DFT results

Formula, Symmetry, System, Functional, Remark, Result, experiment
ordered Ga₀.₅Al₀.₅As₀.₅Sb₀.₅, "R3m, No. 160", +3% isotropic strain within the (0001) plane, PET-MAD-S 1.6 (machine-learned potential), -, volume 27.0 Å³/atom, -
GaAlS₃, "R3̄, No. 148", -, DFT-LDA, -, volume 17.3 Å³/atom, -
KLuTi₂O₆, "Amm2, No. 38", -, GGA-PBE, without LO-TO splitting, highest zone-center phonon frequency 743 cm-1, -
CeRu₄P₁₂, "Im3̄, No. 204", at 6 GPa, GGA-PBE, doubtful: the gap is so narrow that the bands may be crossed or inverted, calculated band gap 0.12 eV, "CeRu4P12 (filled skutterudite, Im-3) at ambient pressure: band gap 0.09 eV (resistivity)"
Sc2Ge2O5, P-3m1, -, SevenNet-0 (machine-learned potential), doubtful: it includes the strain energy of another functional's geometry, formation energy -2.10 eV/atom, -
Li₈SnO₆, "R3̄, No. 148", at 9 GPa, rigid-ion Morse (force field), -, volume 8.4 Å³/atom, Li8SnO6 (R-3) at ambient pressure: volume 8.77 Å³/atom (diffraction)
ordered Sn₀.₅Ge₀.₅O₂, "Pmn2₁, No. 31", -2.4% isotropic strain within the (001) plane, GGA-PBE, -, volume 10.9 Å³/atom, -
bcc Li, -, starting from the I4̄3d structure, PET-OMat-S (machine-learned potential), -, volume 20.2 Å³/atom, "volume 21.61 Å³/atom (293 K, diffraction)"
ordered Sn₀.₂₅Si₀.₂₅Ge₀.₅, "I4̄2d, No. 122", -3% isotropic strain within the (001) plane, GGA-PBEsol, -, "energy relative to the unstrained cell 17.33 meV/atom; mean in-plane stress, positive in tension -3.840 GPa", -
In2TeS, Fmmm, +1.6% uniaxial strain along [001], r2SCAN meta-GGA, -, "energy relative to the unstrained cell 0.749 meV/atom; uniaxial stress, positive in tension 0.504 GPa", -
HfTiS4, P21/m, -, PBEsol+U+D3(BJ)-ATM, without LO-TO splitting, highest zone-center phonon frequency 364 cm-1, -
SrFe₂HfO₆, "P4/mmm, No. 123", -, r2SCAN+rVV10, -, density of states within about 0.2 eV of the Fermi level 0.459 states/eV per atom; spin polarisation near the Fermi level -58.07 %; largest spin moment on one atom 3.017 μB, -
Tb₄IrNi₆Ge₆, "Im3̄m, No. 229", -, GGA-PBE, -, formation energy -0.68 eV/atom, -
ordered CuAl₀.₅Ga₀.₅O₂, "P3̄m1, No. 164", -, GGA-PBE, -, calculated band gap 1.21 eV, "CuAl0.5Ga0.5O2 (alloy, R-3m): band gap 2.84 eV (optical absorption)"
Ca₂TiRuO₆, "P4/mmm, No. 123", -, rVV10, -, formation energy -2.61 eV/atom, -
PdNiGe, "P3m1, No. 156", -, GGA-PBEsol, doubtful: it relaxed to a cell whose proportions differ from the given one's by over 8%, formation energy -0.35 eV/atom, -